DFT results

With GFN1-xTB (tight binding), we obtain for Nb11 Os1 [Immm] a lowest optical phonon at the zone centre (negative if imaginary) of 76.95 cm⁻¹.
Calculations on AgMnAlTe3 [Cm] with TM (remark: not the ground state; doubtful) yield a hole mass (harmonic mean over directions) of 0.268 m_e.
Calculations on Cl6 K2 S1 [Fm3̄m] with vdW-DF-C09 yield a formation energy of -1.6 eV per atom.
Calculations on ordered Cd₀.₂Zn₀.₈Se₀.₂Te₀.₈ [R3m] with HISS (remark: without LO-TO splitting) yield a highest zone-center phonon of 227 cm⁻¹.
With PBEsol, we obtain for K1 Na1 S1 [F4̄3m] a static dielectric constant of 7.
With HSE06, we obtain for Sr3Zn3BiAs2H3 [R3] (at 5 GPa) a change in volume of -8.738 %.
With PBEsol+SOC, we obtain for Rb2PoCl6 [Fm-3m] an elastic constant C44 of 7.08 GPa, a Poisson's ratio (Hill average) of 0.282, a longitudinal speed of sound in a polycrystal of 2.379 km/s, a transverse speed of sound in a polycrystal of 1.311 km/s and an elastic Debye temperature of 139.0 K.
Calculations on Cs1 Na2 S4 Sb1 [I4̄2m] with r2SCAN yield a formation energy of -1.0 eV per atom.
Calculations on As1 Ga3 In3 P5 [P3m1] with PET-OMat-S (machine-learned potential) (remark: without LO-TO splitting) yield a highest zone-center phonon of 355 cm⁻¹.
Calculations on B3PAsSb [P3m1] with PET-MAD-S 1.6 (machine-learned potential) yield a lowest optical phonon at the zone centre (negative if imaginary) of 101.2 cm⁻¹, a mean lattice thermal conductivity at 300 K of 185.5 W/(m K), a lattice thermal conductivity across the c axis at 300 K of 229.3 W/(m K), a lattice thermal conductivity along the c axis at 300 K of 97.79 W/(m K) and a mean lattice thermal conductivity at 300 K with a single isotope of each element of 214.8 W/(m K).
Calculations on ordered AgIn₀.₅Ga₀.₅Se₂ [I4̄2m] with r²SCAN+SOC (remark: doubtful: the gap is so narrow that the bands may be inverted) yield a hole mass (harmonic mean over directions) of 0.106 m_e.
Calculations on Ag2 As2 La1 Sr1 [P3̄m1] with PBEsol yield an elastic constant C33 of 73.66 GPa, an elastic constant C44 of 34.00 GPa, a Drude plasma energy (mean over directions) of 2.643 eV, a Drude plasma energy (in the basal plane) of 3.050 eV, a Drude plasma energy (along c) of 1.533 eV and a resistivity times mean free path, ρλ (mean over directions) of 29.43 10⁻¹⁶ Ω m².
Calculations on Cl1 Cs1 I6 [R3̄m] with PBEsol yield a transverse speed of sound in a polycrystal of 0.961 km/s and an elastic Debye temperature of 90.72 K.
With PBEsol, we obtain for CaRu2SiGe [I4mm] (on the lattice of CaCo2SiGe) a resistivity from phonons at 300 K (in the basal plane) of 17.66 μΩ cm, a resistivity from phonons at 300 K (along c) of 29.42 μΩ cm, an electron-phonon coupling constant λ of 0.410 and an electrons' mean free path at 300 K of 5.338 nm.
Calculations on Ge1 Si1 Ta1 [F222] with PBEsol yield a density of states within about 0.2 eV of the Fermi level of 0.337 states/eV per atom, a Drude plasma energy (mean over directions) of 4.135 eV and a resistivity times mean free path, ρλ (mean over directions) of 16.77 10⁻¹⁶ Ω m².
With r2SCAN, we obtain for YMoO3 [Pnma] (remark: not the ground state) a magnetic moment of 0.6 μB per atom.
Calculations on Ni4Ag [Immm] with r2SCAN yield a density of states within about 0.4 eV of the Fermi level of 1.067 states/eV per atom, a spin polarisation near the Fermi level of -70.82 %, a highest zone-centre vibration of the computed cell of 283.1 cm⁻¹ and a largest spin moment on one atom of 0.772 μB.
With HSE06+D3(BJ), we obtain for C2F6O3 [P-1] (at 1.5 GPa) a volume of 12 Å³ per atom. As measured, C2F6O3 (P-1) at ambient pressure has a volume of 12.73 Å³/atom (diffraction).
Calculations on strontium metatantalate (SrTa₂O₆) [C2/m] with HISS yield a calculated band gap of 6.6 eV. When SrTa2O6 (orthorhombic, Pnma) is measured, the band gap is 4.4 eV.
With PET-OMAD-S (machine-learned potential), we obtain for Cd2 Pb1 Se3 Sr1 Te1 [Pm] (remark: without LO-TO splitting) a highest zone-center phonon of 199 cm⁻¹.
With r2SCAN, we obtain for Hf2 Mo2 V1 [R3̄m] (under uniaxial strain of +3.6% in the [112̄0] direction) a volume of 18 Å³ per atom.
Calculations on Al4 Bi1 P2 Sb1 [P4̄m2] with PBEsol yield a shear modulus (Hill average) of 33.45 GPa, a Young's modulus (Hill average) of 85.49 GPa, an elastic constant C11 of 118.1 GPa, an elastic constant C12 of 27.08 GPa and an elastic constant C13 of 48.00 GPa.
With r2SCAN, we obtain for TaNb3As4 [C2] a formation energy of -0.8 eV per atom.
Calculations on Cs2 Mo1 O2 S2 [C2/c] (-2.4% equibiaxial strain in (001)) with PBEsol yield a volume of 27 Å³ per atom.